PBE run on ruthenium cobalt zinc germanide RuCoZnGe [F-43m, #216], (1 1 0) face, 4.1 Å thick layer finished: electronic DOS in a window of about ±0.2 eV centered on the Fermi energy = 1.730 states/eV per atom
r²SCAN+rVV10 run on titanium vanadium silicide TiVSi4 [P2/c, #13], (0 0 1) face, 8.1 Å thick layer finished: electronic DOS in a window of about ±0.2 eV centered on the Fermi energy = 0.578 states/eV per atom
RPBE run on FeCo2, (0001) film, about 12 Å thick ({111} on the underlying cubic axes) finished: electronic DOS in a window of about ±0.2 eV centered on the Fermi energy = 1.240 states/eV per atom, electron spin polarization in an energy window around EF = -72.68 %, largest single-site spin moment (m_max) = 2.521 μ_B
PBEsol run on bcc elemental iron(1 1 1) slab, 12.1 Å thick layer (remark: doubtful) finished: electronic DOS in a window of about ±0.2 eV centered on the Fermi energy = 1.135 states/eV per atom
r2SCAN run on C54 titanium disilicide(0 0 1) slab [Fddd, #70], 4.3 Å thick layer finished: electronic DOS in a window of about ±0.2 eV centered on the Fermi energy = 0.677 states/eV per atom
r2SCAN run on costibite (cobalt sulfoantimonide), (1 0 0) face, 7.2 Å thick layer finished: electronic DOS in a window of about ±0.2 eV centered on the Fermi energy = 0.560 states/eV per atom
PBEsol run on CrAu4 intermetallic [I4/m, #87] finished: electronic DOS in a window of about ±0.2 eV centered on the Fermi energy = 0.503 states/eV per atom, electron spin polarization in an energy window around EF = 27.78 %, largest single-site spin moment (m_max) = 3.613 μ_B; vs measured: ordered moment 3.2 μB (Au4X structure, for Cr, literature magnetic measurement)
r2SCAN run on titanium tantalum carbide TiTaC2 [R-3m, #166] finished: electronic DOS in a window of about ±0.2 eV centered on the Fermi energy = 0.284 states/eV per atom, mean Fermi velocity ⟨vF⟩ = 7.136 10⁵ m/s
PBE run on Nb2CN(11-20) slab [P3m1, #156], 8.1 Å thick layer finished: electronic DOS in a window of about ±0.2 eV centered on the Fermi energy = 0.502 states/eV per atom
PBEsol run on Hf2CN(11-20) slab [R-3m, #166], 4.8 Å thick layer finished: electronic DOS in a window of about ±0.2 eV centered on the Fermi energy = 0.467 states/eV per atom
RPBE run on HfZrZn intermetallic, (110) slab, roughly 9 Å in thickness, outermost Zn sites occupied by Cd finished: electronic DOS in a window of about ±0.2 eV centered on the Fermi energy = 0.923 states/eV per atom
PBE run on copper aluminum hydride CuAlH4 [Cmmm, #65] finished: electronic DOS in a window of about ±0.2 eV centered on the Fermi energy = 0.019 states/eV per atom
r2SCAN run on AlB2-type molybdenum diboride(10-11) slab, 4.1 Å thick layer finished: electronic DOS in a window of about ±0.2 eV centered on the Fermi energy = 0.544 states/eV per atom
PBE+D3(BJ) run on 3R-niobium(IV) selenide, free-standing 2D crystal, 2 monolayers finished: electronic DOS in a window of about ±0.2 eV centered on the Fermi energy = 0.874 states/eV per atom
PBEsol run on NiCuAl intermetallic, (110) slab, roughly 12 Å in thickness, outermost Al sites occupied by Ga finished: electronic DOS in a window of about ±0.2 eV centered on the Fermi energy = 0.474 states/eV per atom
PBEsol run on Pt2GeSi(0 1 0) slab [P21/m, #11], 5.5 Å thick layer finished: electronic DOS in a window of about ±0.2 eV centered on the Fermi energy = 0.450 states/eV per atom
PBE run on CaF2-type cobalt disilicide(1 1 1) slab, 9.2 Å thick layer finished: electronic DOS in a window of about ±0.2 eV centered on the Fermi energy = 0.704 states/eV per atom
LDA run on NiAs-type NiBi [P63/mmc], (10-10) surface, 10.9 Å film finished: electronic DOS in a window of about ±0.2 eV centered on the Fermi energy = 0.693 states/eV per atom
PW91 run on Fe2P-type Pt2Ge(10-10) slab, 17.8 Å thick layer finished: electronic DOS in a window of about ±0.2 eV centered on the Fermi energy = 0.279 states/eV per atom
PBEsol run on W2Mo intermetallic [Cmmm, #65] finished: electronic DOS in a window of about ±0.2 eV centered on the Fermi energy = 0.528 states/eV per atom
PBEsol run on Ti3TaNi2Al6 intermetallic [P2/m, #10], (1 0 0) face, 6.7 Å thick layer finished: electronic DOS in a window of about ±0.2 eV centered on the Fermi energy = 0.808 states/eV per atom
r2SCAN run on PtNiAl3, (11-20) film, about 8 Å thick finished: electronic DOS in a window of about ±0.2 eV centered on the Fermi energy = 0.322 states/eV per atom
r2SCAN run on lanthanum ruthenium arsenide LaRu2As2 [I4/mmm, #139], (1 0 0) face, 8.4 Å thick layer finished: electronic DOS in a window of about ±0.2 eV centered on the Fermi energy = 0.651 states/eV per atom
PBEsol run on MoFeAl6 intermetallic [C2/m, #12], (0 1 0) face, 3.6 Å thick layer (remark: doubtful) finished: electronic DOS in a window of about ±0.2 eV centered on the Fermi energy = 0.764 states/eV per atom